Crystal  Space group  Case  Method  Remark  Result  observed
Ni2Pd3Co  Amm2  under biaxial strain of +1% in the (001) plane  MACE-MPA-0 (machine-learned potential)  -  energy relative to the unstrained structure 2.016 meV atom⁻¹; mean biaxial stress (tension positive) 2.378 GPa  -
Mn2Sr2O5  P4/mmm  ferromagnetic  DFT (PBE)  -  E_f -2.44 eV per atom  -
Bi2NdLa  R-3m  under biaxial strain of -3% in the (0001) plane  DFT (PBE)  -  cell volume per atom 35.0 A^3/atom  -
arsenic (As)  C2/m  -  PBE+D3(BJ)  -  electronic DOS in a window of about ±0.4 eV centered on the Fermi energy 0.372 states/eV per atom; isotropic shear modulus μ (Hill approximation) 42.21 GPa; VRH-averaged elastic modulus E 109.0 GPa; Poisson's ratio (Hill) 0.291  As (R-3m): Young's modulus 39 GPa
Al4P3Sb  R3m  -2% uniaxial strain along [0001]  DFT (PBE)  -  cell volume per atom 22.7 A^3/atom  -
gallium monosulfide (GaS)  P63mc  -  PET-OMAD-S (machine-learned potential)  doubtful: it includes the strain energy of another functional's geometry  energy difference ΔE with respect to the P-6m2 phase 0.13 meV atom⁻¹  -
SnZrPb2O6  Pmm2  under uniaxial strain of +1.5% in the [100] direction, other dimensions fixed  r2SCAN meta-GGA  -  energy relative to the unstrained structure 2.225 meV atom⁻¹; uniaxial stress σ (positive in tension) 3.694 GPa  -
nickel sulphide (NiS)  Fm-3m  -  revPBE  -  cell volume per atom 13.4 A^3/atom  NiS (R3m): volume 14.02 Å³/atom (diffraction)
molybdomenite (lead(II) selenite)  -  -  DFT (PBE)  -  cell volume per atom 16.8 A^3/atom  volume 15.93 Å³/atom (diffraction)
WCr2Sr3O9  P63/mmc  -  PBE+U  -  largest on-site spin moment 2.850 Bohr magnetons  -
ReTaSe4  -  atomically thin sheet  DFT (PBE)  -  CBM depth below vacuum 4.09 eV  -
Zr2HfCN2  P3m1  +2.4% uniaxial deformation along [0001]  vdW-DF-cx  -  computed electronic band gap 0.00 eV  -
rock-salt InAs  Fm-3m  +1.6% uniaxial strain along [110]  PBEsol+D3(BJ)+SOC  -  computed electronic band gap 0.00 eV  unstrained InAs (F-43m): band gap 0.35 eV (298 K)
51R-SiC  R3m  +2% biaxial strain in the (0001) plane  Tersoff (force field)  -  cell volume per atom 10.5 A^3/atom  unstrained SiC (51-layer polytype, R3m): volume 10.34 Å³/atom (diffraction)
Al5Co  R-3c  -  EAM (force field)  -  lowest Γ-point phonon frequency excluding acoustic modes (imaginary reported as negative) 84.30 cm^-1  -
PtPdIn2  C2/m  -  DFT (PBE)  -  cell volume per atom 18.8 A^3/atom  -
germanium(IV) oxide (GeO2)  I41/amd  -  PW91  -  energy difference ΔE with respect to the C2/c phase -12.84 meV atom⁻¹  -
Sr3Hf2SnO9  P-3m1  +0.8% biaxial strain in the (0001) plane  PET-OMAD-S (machine-learned potential)  -  energy relative to the unstrained structure 1.575 meV atom⁻¹; mean biaxial stress (tension positive) 2.304 GPa  -
Zn2Cd4S3Se3  P-3m1  -  MACE-MPA-0 (machine-learned potential)  -  cell volume per atom 20.8 A^3/atom  -
scandium(III) phosphate (ScPO4)  I-4  -  DFT (PBEsol)  -  isotropic shear modulus μ (Hill approximation) 14.66 GPa; VRH-averaged elastic modulus E 40.59 GPa; C11 82.47 GPa; C12 38.04 GPa; C13 52.80 GPa  -
ordered Hf0.5Zr0.5F4  C222  -  PBE+D3(BJ)  -  cell volume per atom 12.6 A^3/atom  -
PtCoRuSi6  P-3m1  P-3m1 ordering, 33% unlike pairs  DFT (PBE)  -  computed electronic band gap 0.00 eV  -
ordered In0.5Ga0.5Bi  P3m1  -  DFT (PBEsol)  -  electronic DOS in a window of about ±0.2 eV centered on the Fermi energy 0.098 states/eV per atom  -
AlIn2P2Sb  I-4m2  -  DFT-LDA  doubtful: the gap is so narrow that the bands may be crossed or inverted  computed direct gap E_g,dir 0.086 eV  -
α-gallium(III) phosphate  -  -  DFT (PBE)  -  E_f -2.10 eV per atom  formation enthalpy -1413 kJ/mol (trigonal)
Ga5InAs3P3  P3m1  -  PET-OMat-S+D3(BJ) (machine-learned potential)  -  isotropic shear modulus μ (Hill approximation) 39.03 GPa; VRH-averaged elastic modulus E 98.51 GPa; C11 121.4 GPa; C12 46.49 GPa; C13 33.00 GPa; C33 153.7 GPa  -
Tl3Co  P42/mnm  -  DFT (PBEsol)  -  theoretical density 12.54 g/cm3; mean nearest-neighbour distance 2.662 Å; unit cell dimension a 6.978 Å; unit-cell edge length c 7.311 Å; average distance from the Tl site to the atoms in its nearest-neighbour shell 2.722 Å  -
Ti2CaBaO6  R3m  -  DFT (PBEsol)  -  E_f -3.20 eV per atom  -
MoRu  P-6m2  -  r2SCAN meta-GGA  -  unit cell dimension a 2.753 Å; unit-cell edge length c 4.425 Å; theoretical density 11.26 g/cm3; mean nearest-neighbour distance 2.724 Å; minimum first-shell coordination distance d_min of Ru 2.724 Å; longest Ru–X distance (X = first-shell neighbor) 2.753 Å  -
Hf4ZrO10  C2/m  -  DFT (PBE)  doubtful: it includes the strain energy of another functional's geometry  E_f -3.37 eV per atom  -
δ′-niobium(III) nitride  -  -  r2SCAN meta-GGA  -  cell volume per atom 10.8 A^3/atom  volume 10.55 Å³/atom (diffraction)
NiRhMnSi  F-43m  -  RPBE  -  cell volume per atom 13.0 A^3/atom  -